formula, space group, system, theory, volume per atom [A^3/atom], measured
monoclinic Mg3Zn5SSe7, #6, +1.5% biaxial strain in the (010) plane, GGA-PBE, 24.8, -
rhombohedral ScBiFe2O6, #146, -1.5% biaxial strain in the (0001) plane, DFT-LDA, 10.5, -
4H-Ag, -, -, GGA-PBEsol, 16.6, volume 18.04 Å³/atom (diffraction)
trigonal In7GaZrSe7, #156, -, vdW-DF-C09, 27.8, -
Ge11C, Cm, -, PET-OMAD-S (machine-learned potential), 20.7, -
monoclinic ZrPtS4, #10, -, DFT-LDA, 18.8, -
pyrochlore Cd2Os2O7, -, -, SevenNet-l3i5 (machine-learned potential), 12.5, -
tetragonal Fe2CoNi, #123, -0.5% uniaxial strain along [001], GGA-PBEsol, 11.0, -